As2 Ca1 Fe1 Ni1(100) surface (I-4m2), thickness t = 7.9 Å by PBEsol (remark: not the ground state) -> electronic DOS in a window of about ±0.2 eV centered on the Fermi energy 0.791 states/eV per atom, spin polarisation of the electronic states near the Fermi level -18.92 %, maximum site-projected spin moment 1.496 μ_B
Hf2 N5 V1 Zr2(110) surface (C2/m), thickness t = 11.9 Å by HSE06 -> electronic DOS in a window of about ±0.2 eV centered on the Fermi energy 0.184 states/eV per atom, spin polarisation of the electronic states near the Fermi level -13.54 %, maximum site-projected spin moment 2.037 μ_B
Mg1 Pt2 Si2(100) surface (C2/m), thickness t = 9.9 Å by HISS -> electronic DOS in a window of about ±0.2 eV centered on the Fermi energy 0.191 states/eV per atom
Ag5 Sn1 (Cmmm) by HSE06 -> electronic DOS in a window of about ±0.2 eV centered on the Fermi energy 0.234 states/eV per atom
Al5 Ta4(110) surface (I4/mmm), thickness t = 12.5 Å by r²SCAN -> electronic DOS in a window of about ±0.2 eV centered on the Fermi energy 0.433 states/eV per atom
Au1 Pd3 Sn1(001) surface (C2/c), thickness t = 4.6 Å by HSE06 -> electronic DOS in a window of about ±0.2 eV centered on the Fermi energy 0.251 states/eV per atom
Er1 Pt1 (Pnma) by r²SCAN -> electronic DOS in a window of about ±0.2 eV centered on the Fermi energy 1.586 states/eV per atom, spin polarisation of the electronic states near the Fermi level -67.14 %, maximum site-projected spin moment 2.839 μ_B; vs measured: ordered moment 8.1 μB (polycrystal, for Er, 4.2 K, neutron diffraction)
Cr1 Hf1 Si1(010) surface (Pnma), thickness t = 3.4 Å by PBEsol -> electronic DOS in a window of about ±0.2 eV centered on the Fermi energy 0.683 states/eV per atom
In4 Ti5(110) surface (I4/mmm), thickness t = 14.3 Å by LDA -> electronic DOS in a window of about ±0.2 eV centered on the Fermi energy 1.141 states/eV per atom
Mg2IrAl3 (P63/mmc), (10-10) surface, 13.6 Å film by r²SCAN -> electronic DOS in a window of about ±0.2 eV centered on the Fermi energy 0.384 states/eV per atom
Al1 Y2 Zn1(110) surface (Fm-3m), thickness t = 5.0 Å by PBEsol -> electronic DOS in a window of about ±0.2 eV centered on the Fermi energy 1.072 states/eV per atom
Sc1 Se5 (Cmcm), sheet, 2-layer by r2SCAN+rVV10+SOC (remark: doubtful) -> electronic DOS in a window of about ±0.2 eV centered on the Fermi energy 0.301 states/eV per atom
P1 Sr2(001) surface (Fd-3m), thickness t = 12.5 Å by optB88-vdW -> electronic DOS in a window of about ±0.2 eV centered on the Fermi energy 0.450 states/eV per atom
ordered Mg0.5Zn0.5HfPt2(10-10) surface (R-3m), thickness t = 3.9 Å by PBEsol -> electronic DOS in a window of about ±0.2 eV centered on the Fermi energy 0.496 states/eV per atom
Co4 Sb2 Sc1(100) surface (P42/mnm), thickness t = 7.3 Å by LDA -> electronic DOS in a window of about ±0.2 eV centered on the Fermi energy 1.432 states/eV per atom, spin polarisation of the electronic states near the Fermi level -56.21 %, maximum site-projected spin moment 1.650 μ_B
Ni(10-11) surface (R-3m), thickness t = 10.5 Å by BEEF-vdW -> electronic DOS in a window of about ±0.2 eV centered on the Fermi energy 1.782 states/eV per atom, spin polarisation of the electronic states near the Fermi level -82.47 %, maximum site-projected spin moment 0.691 μ_B